Simulation summary

HSE06@PBE gives a (112̄0)-oriented surface of Na3As-type Li₃P (4.2 Å slab) a calculated smallest direct gap of 1.428 eV.

PBE gives a (010)-oriented surface of In₂GaSb₂As in #8 (4.5 Å slab) a calculated smallest direct gap of 1.441 eV.

Experimentally, Y2O3 (cubic, Ia-3) has a band gap of 5.6 eV. HSE06@PBE predicts that hexagonal Y₂O₃ in #164 has a calculated smallest direct gap of 6.077 eV.

HSE06@PBE predicts that the (010) surface of SnGeO4 in P21/c (7.0 Å film) has a calculated smallest direct gap of 3.236 eV.

Experimentally, bulk InGaS3 (P61) has a band gap of 2.73 eV (imaging spectroscopic ellipsometry). HSE06@PBE predicts that the (11-20) surface of InGaS3 in R3c (9.5 Å film) has a calculated smallest direct gap of 2.008 eV.

HSE06@PBE predicts that a two-dimensional crystal of In₂TeSe in #12 (1 ML) has a calculated smallest direct gap of 1.989 eV.

r²SCAN gives YSc₂InN₄ in #139 a calculated smallest direct gap of 1.080 eV.

PBE0@PBE predicts that a (010)-oriented surface of Ga₂AlP₂As in #8 (7.8 Å slab) has a calculated smallest direct gap of 2.765 eV.

As measured, Ga0.6In0.4P (alloy, F-43m) has an optical gap of 1.85 eV (continuous film 3-3.5 nm thick on GaP(111), ion-implanted and annealed, light absorption edge extrapolation). HSE06@PBE gives a (010)-oriented surface of In₂Ga₃P₅ in #8 (8.0 Å slab) a calculated smallest direct gap of 2.191 eV.

Experimentally, bulk CdF2 (Fm-3m) has a smallest direct gap of 8.4 eV. HSE06@PBE gives a (110)-oriented surface of cubic CdF₂ (9.7 Å slab) a calculated smallest direct gap of 4.977 eV.

Measurements on bulk Ge2SSe (alloy, Pnma) find a smallest direct gap of 1.38 eV (polarised absorption and photoreflectance). HSE06@PBE predicts that a two-dimensional crystal of Ge₂SSe in #26 (1 ML) has a calculated smallest direct gap of 1.891 eV.

HSE06@PBE gives ZrNF in #14 a calculated smallest direct gap of 4.023 eV.